Simulation summary

compound; space group; experiment; functional; volume [Å³/atom]
InAu3; Pmmn; volume 17.98 Å³/atom (diffraction); PBEsol; 17.9